- SiC (Pnnm): DD-r2SCANH lowest direct band-to-band transition energy minus band gap in DD-r2SCANH 0.54 eV
- MgAlTi₆N₈ (Fm3̄m), wavelength: 633, thickness: 10: PBEsol, for the best-conducting or the mean polarisation (remark: above a zero of ε1 at 2.01 eV that is too damped to count) lowest plasmon resonance energy (max-conductivity or avg. polarization) 8.23 eV
- Ca₆HfO₈ (Fm3̄m), (100) slab: DFT (r2SCAN) surface formation energy 0.8 J/m²
- Ba3SrSi8 (P-3m1): DFT (r2SCAN) mean atomic volume 25 Å³/atom
- α-AgGaO2 (R-3m): DFT (r2SCAN) shear modulus G 49 GPa, modulus of elasticity 133 GPa
- Li₃Nb₄Ru₃RhSn₄ (P4̄3m), temperature: 300: Boltzmann equation in PET-MAD, on a structure that the potential relaxed and DFT didn't ratio of coherences' conductivity κC to total lattice thermal conductivity at 300 K (Boltzmann equation, machine-learned force field) 4.16 %, 4ph share of the total scattering rate of heat-carrying phonons at 300 K (phonon BTE with an ML potential) 3.5 %, phonon mean free path at which the normalized cumulative κL reaches 0.5 (BTE with an MLFF, T = 300 K) 38.0 nm, κ_lat (a axis, 300 K, MLIP-BTE) 5.76 W/(m·K), κ_lat along the b axis at 300 K from the phonon Boltzmann equation with a machine-learned potential 5.76 W/(m·K), κph ∥ c (300 K, BTE, ML potential) 5.76 W/(m·K)
- Ba6Mn5O15 (R32), temperature: 300: Boltzmann equation in r2SCAN+U mean fractional linewidth ⟨Γ/ω⟩ at T = 300 K from the r2SCAN+U phonon Boltzmann equation 2.60 %, off-diagonal share of the phonon thermal conductivity at 300 K in an r2SCAN+U BTE calculation 16.00 %
- YBO₃ (R3̄c): DFT (r2SCAN) mean atomic volume 12 Å³/atom; vs observed: YBO3 (Cmcm): volume = 10.89 Å³/atom (diffraction)
- ScPd₂Si (Cmcm): anisotropic Eliashberg theory in r2SCAN superconducting transition temperature from anisotropic Eliashberg theory with the r2SCAN functional 0.1 K
- ZnBeTe₂ (P4̄m2): hybrid DFT (HSE06) theoretical band gap Eg 2.6 eV
- AlHf₄N₃ (P6₃/mmc), (101̄0) slab: DFT (r2SCAN) electron work function 3.1 eV
- LuMoC₂ (P6₃/mmc): DFT (r2SCAN) α²F-weighted log-average phonon energy from r2SCAN 26.7 meV, λL (clean limit, r2SCAN) 66 nm, coherence length ξ of the defect-free superconductor calculated with the r2SCAN functional 10 nm, relative width of the superconducting gap distribution on the Fermi surface (r2SCAN functional) 32 %, λ⟨ω²⟩ (r2SCAN) 1807 meV², superconducting thermodynamic critical field Bc at T = 0 K 347 mT
- Cs₂PbGe (P4̄2c): r2SCANh theoretical minimum direct band gap 1.57 eV, theoretical band gap including spin-orbit coupling 1.41 eV, density ρ 4.93 g cm⁻³, energy relative to competing phases 11 meV/atom
- HfV₂O₆ (C2/m): r2SCAN+U E_form -2.9 eV atom⁻¹
- Ti₇N (R3̄): DFT (r2SCAN) (remark: the magnetic order is undecided) magnetic moment 0.0 Bohr magnetons per atom
- WRhPt (Imm2): DFT (r2SCAN) α²F-weighted log-average phonon energy from r2SCAN 16.4 meV, λL (clean limit, r2SCAN) 36 nm, coherence length ξ of the defect-free superconductor calculated with the r2SCAN functional 1469 nm, λ⟨ω²⟩ (r2SCAN) 133 meV²
- In₂AlN₃ (Cc): r2SCANh theoretical minimum direct band gap 1.72 eV, theoretical band gap including spin-orbit coupling 1.72 eV, density ρ 6.12 g cm⁻³, energy relative to competing phases 44 meV/atom
- TiNb₂SbTe₆ (Fmm2), temperature: 600, bands: hse06, doping: 21: r2SCAN's bands fitted to HSE06's (with spin-orbit coupling) HSE06+SOC band gap of the bands used (negative for band overlap) 0.83 eV
- rhombohedral Bi₂Te₃ (R3̄m): r2SCAN+rVV10 κph,a (300 K, r2SCAN BTE) 2.20 W/(m·K), lattice contribution to the thermal conductivity along b at 300 K (Boltzmann transport, r2SCAN meta-GGA) 2.20 W/(m·K), lattice thermal conductivity along the c axis at 300 K (BTE, r2SCAN) 0.74 W/(m·K), mean free path above which phonons carry half of the heat at 300 K (Boltzmann transport, r²SCAN) 23.4 nm, lattice contribution to the thermal conductivity at 300 K (directional average, single isotope per element, r2SCAN + BTE) 1.73 W/(m·K), fractional four-phonon contribution to the inverse lifetime of heat-carrying phonons at 300 K from Boltzmann transport theory at the r2SCAN level 8.9 %; vs observed: thermal conductivity = 2 W/(m K) (single crystal, 2.3e+19 carriers per cm³, in the basal plane, 300 K, n-type), thermal conductivity = 1.29 W/(m K) (single crystal, along c)
- Ca₆CuSn₂N (Fm3̄m): DFT (r2SCAN) E_form -0.7 eV atom⁻¹
- Sr₂SiO₄ (Pnma): DFT (r2SCAN) κph,a (300 K, r2SCAN BTE) 4.39 W/(m·K), lattice contribution to the thermal conductivity along b at 300 K (Boltzmann transport, r2SCAN meta-GGA) 3.01 W/(m·K), lattice thermal conductivity along the c axis at 300 K (BTE, r2SCAN) 4.25 W/(m·K), mean free path above which phonons carry half of the heat at 300 K (Boltzmann transport, r²SCAN) 41.7 nm, lattice contribution to the thermal conductivity at 300 K (directional average, single isotope per element, r2SCAN + BTE) 3.94 W/(m·K), fractional four-phonon contribution to the inverse lifetime of heat-carrying phonons at 300 K from Boltzmann transport theory at the r2SCAN level 5.0 %
- Mg₆NiC₃ (Ia3̄): DFT (r2SCAN) mean atomic volume 16 Å³/atom
- Cs2Au3Br (P-3m1): DFT (r2SCAN) lowest of the three principal plasma energies 0.31 eV, intermediate-to-maximum principal plasma frequency ratio 1, solar absorptance αs (flat surface) 50 %, light transmittance τv of a layer of thickness 10 nm under daylight illumination 77 %, plasmonic figure of merit −ε′/ε″ at 633 nm 0.10, reflectance (633 nm) 46 %
- Cu₄Ge₂HI₄Br (P3m1): r2SCAN with independent particles and HSE06's gap, where absorption reaches 1 per μm (remark: 0.70 eV above the gap) optical absorption edge taken at α = 1 μm⁻¹ 1.71 eV
- C15 YFe₂: DFT (r2SCAN) largest atom-resolved magnetic moment 2.56 μ_B, net magnetization 0.86 T, unsigned degree of spin polarisation at EF 75 %, energy of the lowest non-ferromagnetic order relative to the ferromagnetic state 76 meV per magnetic atom; vs observed: ordered moment = 1.77 μB (cubic, for Fe, from net magnetization and neutron Y moment), saturation moment per atom = 0.967 μB (cubic, magnetization)
- Ba₂InSbSe₅ (Cmc2₁): r2SCAN+rVV10 density ρ 5.59 g cm⁻³, energy relative to competing phases -11 meV/atom, E_coh per atom 4.00 eV atom⁻¹; vs observed: Ba2InSbSe5 (orthorhombic): density = 5.65 g/cm³ (153 K, calculated from X-ray cell)
- Hf₃Se₄ (P6₃/m): DFT (r2SCAN) E_form -1.4 eV atom⁻¹
- PdAgAu (Cmmm): DFT (r2SCAN) E_form -0.1 eV atom⁻¹
- Sc3SeS3 (I4132): DFT (r2SCAN) mean atomic volume 21 Å³/atom
- Ti₃Pt₃GaGeSi (Cm): r2SCAN with the coupling to phonons Sommerfeld constant γ from r2SCAN 18.78 mJ/(mol K²)
- RbRaYWO₆ (F4̄3m), (311) slab: DFT (r2SCAN) (remark: may be polar) surface formation energy 1.3 J/m²
- Cs2Pb2O3 (R-3m): hybrid DFT (HSE06) mean atomic volume 28 Å³/atom